| formula | space group | case | functional | remark | theoretical energy band gap [eV] | observed |
|---|---|---|---|---|---|---|
| cerium vanadate (CeVO4) | #152 | - | HSE06 | - | 2.9 | CeVO4 (I41/amd): band gap 1.8 eV (powder, diffuse reflectance) |
| 4H-cadmium iodide | - | - | HSEsol | - | 3.2 | band gap 3.47 eV (an indirect gap, at an unstated temperature, from the absorption edge) |
| Li2PtS2 | #71 | - | HSE06 | - | 2.1 | - |
| CrNa3O4 | #121 | - | r2SCAN+U | - | 0.4 | - |
| GaRuO4 | I41md | - | HSE06 | - | 1.5 | - |
| As3Cl2CsO4 | #1 | - | r2SCANh | - | 4.2 | - |
| ZnBeSe2 | P-4m2 | - | r2SCANh | - | 3.6 | - |
| Mn2P | Cmcm | - | r²SCAN | - | 0.0 | Mn2P (P-62m): band gap 0 eV (a metal, no gap) |
| potassium calcium chloride (KCaCl3) | #63 | - | r²SCAN | - | 5.9 | - |
| calcium borohydride (Ca(BH4)2) | #5 | - | DD-r2SCANH | - | 8.4 | - |
| BaLu2Se4 | #10 | - | HSEsol | - | 1.8 | - |
| Br6IP | #113 | - | r2SCAN+D4 | - | 1.9 | - |
| spinel CdLu2Se4 | - | start: HSE06 | GW (G0W0@HSE06) | - | 2.2 | - |
| BrI4Rb5 | #187 | - | HSE06 | - | 4.8 | - |
| Ca3LaBi3 | R3c | - | HSE06 | - | 0.4 | - |
| MgZn2-type Re2Zr | - | - | r²SCAN | - | 0.0 | band gap 0 eV (C14, a metal, no gap) |
| iron oxyfluoride (FeOF) | #59 | - | HSE06 | - | 3.5 | - |
| Lu3Au3Sb4 | I-43d | - | HSE06 | - | 1.0 | - |
| Li2US3 | C2/m | - | HSE06 | - | 2.2 | - |
| NaBaCoC2 | P3m1 | - | r²SCAN | - | 0.0 | - |
| ClSSm | #59 | - | HSE06 | 4f levels left out | 3.6 | - |
| CDyOTm | #160 | - | r²SCAN | 4f levels left out | 0.0 | - |
| CLu2N2O2 | #164 | - | HSE06 | - | 5.2 | - |
| Ca2Ni2O5 | #55 | - | r2SCAN+U | - | 0.0 | - |
| Ac2FeNiO6 | #87 | - | r2SCAN+U | - | 0.0 | - |
| Co6La | #12 | - | PBE | - | 0.0 | - |
| valentinite (antimony(III) oxide) | - | - | DD-r2SCANH with spin-orbit coupling | - | 3.9 | optical gap 3.3 eV (orthorhombic) |
| As2Li3PY2 | #164 | - | HSE06 | - | 0.1 | - |
| Bi4Cl2I2O16Te2 | #9 | - | HSE06 | - | 4.3 | - |
| Ni2In-type Rb2S | P63/mmc | - | HSE06 | - | 3.1 | - |
| AuBr6CuRb2 | #139 | - | HSE06 | - | 0.7 | - |
| fergusonite-type europium orthotantalate | - | - | r2SCAN+rVV10 | - | 0.6 | - |